Calculated properties

## α-PbO2-type germanium(IV) oxide, applied [010]–[100] shear of +4.5%
HSE06+BSE results
refractive index at 589 nm including excitonic effects: 2.021
experiment: unstrained GeO2 (quartz, P3121): refractive index 1.735

## AlGa2BAs4 [R3m]
r2SCAN results
heat of formation: -0.26 eV atom⁻¹

## BiCuRb2 [Cmcm]
r2SCAN results
heat of formation: -0.29 eV atom⁻¹

## BiSeO [I4/mmm], uniaxial strain ∥ [001]: +2%, transverse dimensions constant
r2SCAN results
ΔE vs. the undeformed cell: 2.757 meV per atom
tension-positive uniaxial stress: 2.311 GPa

## HfScS [P4/nmm]
SevenNet-0 (machine-learned potential) results
average volume per atom: 19.3 Å3/atom

## La2Zn [Cmcm]
r2SCAN results
elastic-constant Debye temperature T_D: 191.6 K

## Al6P3As2Sb [P3m1]
PBEsol results
remark: doubtful: the gap is so narrow that the bands may be inverted
average electron effective mass: 0.37 m_e

## Al2LaSi2 [P-3m1], +3% equibiaxial strain in (0001)
r2SCAN+rVV10 results
DOS near E_F (about ±0.2 eV): 0.351 states/eV per atom
ΔE vs. the undeformed cell: 14.44 meV per atom
average in-plane normal stress (+ tensile, − compressive): 3.471 GPa

## AlGa3P2Sb2 [Amm2]
r2SCAN results
average volume per atom: 24.4 Å3/atom

## caesium tribromide (CsBr3) [P-1]
GW (G₀W₀@PBE) results
calculated smallest valence-to-conduction band gap at the same k-point: 4.223 eV

## SnCa2GeSe4 [P2/m], -2.25% biaxial strain in (001), no Poisson relaxation
r2SCAN results
remark: without LO-TO splitting
ω_max(Γ): 234 cm⁻¹

## diindium trioxide (In2O3) [P6_3/mmc], P = 4 GPa
HSE06 results
remark: without LO-TO splitting
ω_max(Γ): 640 cm⁻¹
experiment: In2O3 (cubic bixbyite, Ia-3) at ambient pressure: highest zone-centre phonon 628 cm⁻¹ (powder, 300 K, Raman scattering)

## Sr3S2Te [P-3m1]
PBEsol results
elastic-constant Debye temperature T_D: 280.8 K

## YPdAg4 [R3m]
r2SCAN results
lowest Γ-point phonon frequency excluding acoustic modes (imaginary reported as negative): 41.22 cm⁻¹

## SrO [P63/mmc], started as wurtzite
PET-OMAD-S (machine-learned potential) results
average volume per atom: 19.8 Å3/atom
experiment: SrO (Fm-3m): volume 17.18 Å³/atom (diffraction)

## Al2InNAs2 [Imm2], -1.5% equibiaxial strain in (100)
SOGGA results
ΔE vs. the undeformed cell: 4.868 meV per atom
average in-plane normal stress (+ tensile, − compressive): -2.644 GPa

## V4ZnInN2 [P-6m2]
PBEsol results
lowest Γ-point phonon frequency excluding acoustic modes (imaginary reported as negative): 76.13 cm⁻¹
phonon contribution to the basal-plane electrical resistivity at room temperature: 28.32 micro-ohm cm
phonon-limited electrical resistivity ρ_c at room temperature: 55.10 micro-ohm cm
λ_ep: 0.459
electron mean free path at room temperature: 3.456 nm

## GaRuV [I4mm]
r2SCAN results
lattice parameter a: 3.013 Å
lattice parameter c: 8.924 Å
density: 9.089 g cm⁻³
nearest-neighbor distance averaged over all atoms: 2.559 Å

## rhombohedral Al4C3 [R-3m], -4.5% uniaxial strain along [1-100], other dimensions held
HSE06 results
calculated smallest valence-to-conduction band gap at the same k-point: 2.806 eV

## SrCO3 [R3m], +1.5% uniaxial strain along [0001]
BEEF-vdW results
average volume per atom: 13.9 Å3/atom
experiment: unstrained SrCO3 (Pnma): volume 12.76 Å³/atom (diffraction)

## PtSe2I6 [P-1], with the lattice vectors of PtSe2Br6
rVV10 results
nearest-neighbor distance averaged over all atoms: 2.561 Å
I-site bond distance averaged over the first neighbor shell: 2.612 Å

## rock salt calcium monoselenide [Fm-3m], ε_[111] = +1.5%, uniaxial
LDA results
ΔE vs. the undeformed cell: 1.241 meV per atom
tension-positive uniaxial stress: 1.124 GPa

## In4NiIr [P4/mmm]
r2SCAN results
DOS near E_F (about ±0.2 eV): 0.451 states/eV per atom

## Mg3Cd4S5Se2 [R3m]
r2SCAN results
average electron effective mass: 0.21 m_e